As measured, Al2Pt (Fm-3m) has a volume of 17.20 Å³/atom (diffraction). fluorite-type Al₂Pt in Fm3̄m, cubic was studied in EAM (force field), where its volume equals 16.9 Å³/atom.
Within GGA-PBEsol, CrB-type ScSi in Cmcm, orthorhombic is found to have a volume of 17.7 Å³/atom.
TaMoC₂ in R3m, rhombohedral was studied in r²SCAN, where its volume equals 13.3 Å³/atom.
Experimentally, LaRbS2 (R-3m) has a volume of 30.54 Å³/atom (293 K, diffraction). LaRbS₂ in R3̄m, rhombohedral was studied in PET-OMAD-S (machine-learned potential), where its volume equals 29.7 Å³/atom.
As measured, GaP (F-43m) at ambient pressure has a volume of 20.24 Å³/atom (diffraction). cubic GaP (under an applied pressure of 1 GPa) was studied in MACE-MPA-0 (machine-learned potential), where its volume equals 20.6 Å³/atom.
Experiment gives InP (F-43m) a volume of 25.03 Å³/atom (diffraction). zinc-blende InP in F4̄3m, cubic was studied in GFN1-xTB (tight binding), where its volume equals 26.7 Å³/atom.
Cu₂CoMo in P4mm, tetragonal was studied in GGA-PBEsol, where its volume equals 12.0 Å³/atom.
As measured, ZnLi (Fd-3m) has a volume of 15.14 Å³/atom (diffraction). Within PBE+D3(BJ), NaTl-type ZnLi in Fd3̄m, cubic is found to have a volume of 13.5 Å³/atom.
Experiment gives unstrained BAs (F-43m) a volume of 13.63 Å³/atom (diffraction). Within DFT-LDA, c-BAs (uniaxial [111] strain of +2.4%) is found to have a volume of 13.6 Å³/atom.
D022 Al₃Ti (uniaxial [110] strain of +1%) was studied in EAM (force field) (remark: doubtful: it relaxed to a cell whose proportions differ from the given one's by over 8%), where its volume equals 16.7 Å³/atom.
Within GGA-PBE, ordered Ta₀.₅Nb₀.₅C in P4/mmm, tetragonal is found to have a volume of 11.2 Å³/atom.
LiAsF6 in R-3 was studied in PET-MAD-S 1.6+D3(BJ) (machine-learned potential), where its volume equals 11.1 Å³/atom.
Experiment gives unstrained BN (F-43m) a volume of 5.91 Å³/atom (diffraction). zinc-blende BN (-1% biaxial strain parallel to (111)) was studied in PET-OMat-S (machine-learned potential), where its volume equals 5.8 Å³/atom.
Al₂RhNi in P4/mmm, tetragonal was studied in GGA-PBE, where its volume equals 13.0 Å³/atom.
Within r²SCAN, Ta₂Nb in P3̄m1, trigonal is found to have a volume of 18.0 Å³/atom.
When AlNi (Pm-3m) is measured, the volume is 11.96 Å³/atom (diffraction). Within PET-OMAD-S (machine-learned potential), B2 AlNi in Pm-3m is found to have a volume of 11.7 Å³/atom.
As measured, CdSe (P63mc) has a volume of 28.05 Å³/atom (diffraction). Within DFT-LDA, CdSe in Cmc21 is found to have a volume of 27.0 Å³/atom.
In the lab, unstrained ScN (Fm-3m) shows a volume of 11.39 Å³/atom (diffraction). Within WC, rock-salt ScN in Fm-3m (+0.75% biaxial strain in the (001) plane) is found to have a volume of 11.3 Å³/atom.
In the lab, TiO2 (I41/amd) shows a volume of 11.17 Å³/atom (diffraction). anatase TiO₂ in I4₁/amd, tetragonal was studied in GFN1-xTB (tight binding), where its volume equals 10.2 Å³/atom.
Within MEAM (force field), L12 Cu₃Pt (+1.5% biaxial strain parallel to (111)) is found to have a volume of 12.9 Å³/atom.
Experimentally, SiC (P63mc) has a volume of 10.34 Å³/atom (diffraction). Within optB88-vdW, 2H-SiC in P6₃mc, hexagonal is found to have a volume of 10.5 Å³/atom.
Within GGA-PBE, TaNbRu2 in P4/mmm is found to have a volume of 16.1 Å³/atom.
B1 CaSe (-2% biaxial strain parallel to (001)) was studied in GGA-PBEsol, where its volume equals 24.4 Å³/atom.
2H delafossite CuYO₂ was studied in PET-OMAD-S (machine-learned potential), where its volume equals 15.0 Å³/atom.